DFT results

| Compound | Symmetry | Case | Method | Result | measured |
|---|---|---|---|---|---|
| WIrB | Pnma, orthorhombic | no spin | DFT (PBE) | V/N 12 Å^3/atom | - |
| ZnRhIO6 | P312 | - | DFT (r2SCAN) | formation energy per atom -0.8 eV per atom | - |
| RbCoCrF6 | F-43m | - | DFT (r2SCAN) | ρ_calc 4.09 g/cm³; E_coh per atom 4.39 eV per atom | - |
| EuIrGa2 | Cmcm, orthorhombic | - | DFT (PBE) | ρ_calc 9.91 g/cm³; E_coh per atom 4.25 eV per atom; N(E_F) 0.87 per eV per atom | - |
| wurtzite-derived Mg2PN3 | - | - | DFT (r2SCAN) | calculated minimum direct band gap 5.02 eV | - |
| MnPt(CN)3 | C2/m, monoclinic | - | DFT (PBEsol) | V/N 15 Å^3/atom | - |
| KMgAlH6 | P312 | - | hybrid DFT (HSE06) | calculated minimum direct band gap 4.16 eV; ρ_calc 1.35 g/cm³; formation energy with respect to competing phases 15 meV per atom | - |
| EuPtBi | P63mc | - | DFT (r2SCAN) | highest magnetic moment on any atom 6.72 Bohr magnetons; magnetization 0.00 T; magnitude of the spin polarization at the Fermi level 0.0 %; E(lowest non-FM order) − E(FM) -15 meV per magnetic atom | - |
| c-boron nitride | - | - | DFT (r2SCAN) | formation energy per atom -1.3 eV per atom | formation enthalpy = -266.9 kJ/mol (powder, 298.15 K, fluorine bomb calorimetry) |
| Cu2PO4 | I-42m | - | vdW-DF3-opt2 | formation energy with respect to competing phases -6 meV per atom; N(E_F) 0.30 per eV per atom | - |
| Mg2AsN3 | Cmc21, orthorhombic | - | DD-RSH-CAM with spin-orbit coupling | calculated electronic band gap 5.0 eV | - |
| LaGd3Mg2Ni3 | Amm2 | - | DFT (r2SCAN) | V/N 23 Å^3/atom | - |
| NaPt2PbSb | P4/nmm | - | DFT (r2SCAN) | ρ_calc 10.42 g/cm³; E_coh per atom 3.93 eV per atom; N(E_F) 0.46 per eV per atom | - |
| cobalt metaborate | Imm2, orthorhombic | double counting: following, kelvin: 600 | PBEsol+DMFT at 600 K | magnetic-ion share of the DMFT DOS at the gap edge where that share is smaller (0 if gapless or if a wide band sets the gap) 75 %; site-averaged persistent magnetic moment μ_Co in DMFT 2.9 Bohr magnetons | - |
| Li4Cu2Se3 | I-4m2, tetragonal | - | r2SCANh | magnetization M 0.0 μ_B/atom | - |
| rhombohedral germanium monotelluride | - | - | r2SCANh | formation energy per atom 0.0 eV per atom | formation enthalpy = -32.64 kJ/mol (298 K) |
| Ba2Pb2Al2O7 | P-3, trigonal | - | DFT (r2SCAN) | magnetization M 0.0 μ_B/atom | - |
| TlCuFeSe2 | I-4m2 | - | a test of r2SCAN's magnetic order (no splitting calculated) | mean altermagnetic spin-splitting energy calculated with the HSE06 hybrid functional 0.000 eV | - |
| LiCo6P4 | P-6m2, hexagonal | - | DFT (r2SCAN) | magnetization M 0.0 μ_B/atom | - |
| K2Cr3F9 | Cmmm | - | r2SCAN+U | formation energy per atom -2.9 eV per atom | - |
| CoAsTe | P21/c, monoclinic | pH: 7 | a Pourbaix diagram (r2SCAN, with tabulated energies of ions and oxides) | Gibbs free energy relative to the stable Pourbaix phases at 1.23 V and pH 7 3.62 eV per atom; fraction of non-O, non-H atoms dissolved or released as gas at pH 7 and 1.23 V 67 %; Pilling–Bedworth ratio for the O-containing solids formed at pH 7 and 1.23 V 0.5 | - |
| Ta2OsIrGe2 | P-4m2, tetragonal | - | DFT (PBE) | formation energy per atom -0.3 eV per atom | - |
| Bi2CoHfO6 | P21/c, monoclinic | - | r2SCAN+U | ρ_calc 9.60 g/cm³; formation energy with respect to competing phases 57 meV per atom | - |
| NiZr2S4 | P-3m1 | - | r2SCAN+rVV10 | formation energy per atom -1.6 eV per atom | - |
| chalcopyrite manganese germanium diarsenide | - | - | DFT (r2SCAN) | maximum altermagnetic spin splitting 0.31 eV; mean altermagnetic spin-splitting energy ⟨ΔE⟩ 0.040 eV; stabilization energy of the best altermagnetic state over the best non-altermagnetic state 21.0 meV per magnetic atom | - |
| KMn4AsTe3 | Cmcm, orthorhombic | - | r2SCAN+rVV10 | V/N 27 Å^3/atom | - |
| Ti2Ta3Pt3 | P63/mcm, hexagonal | - | DFT (r2SCAN) | ρ_calc 15.23 g/cm³; formation energy with respect to competing phases 138 meV per atom; E_coh per atom 6.88 eV per atom; N(E_F) 0.97 per eV per atom | - |
| TlSbAs2O6 | P-3m1, trigonal | - | hybrid DFT (HSE06) | calculated minimum direct band gap 3.17 eV | - |
| Lu3TaN4 | Pm-3m, cubic | - | DFT (r2SCAN) | ρ_calc 12.84 g/cm³; formation energy with respect to competing phases 109 meV per atom; E_coh per atom 6.80 eV per atom; N(E_F) 0.19 per eV per atom | - |
| HoCuF4 | Cmmm, orthorhombic | - | r2SCAN+rVV10 | formation energy per atom -3.3 eV per atom | - |
| CdAu2HfO4 | P2/m | - | HSE06+D3 | V/N 15 Å^3/atom | - |
| HfVGe | I4/mmm, tetragonal | - | DFT (r2SCAN) | shear modulus G 86 GPa; Young's modulus (Y) 220 GPa | - |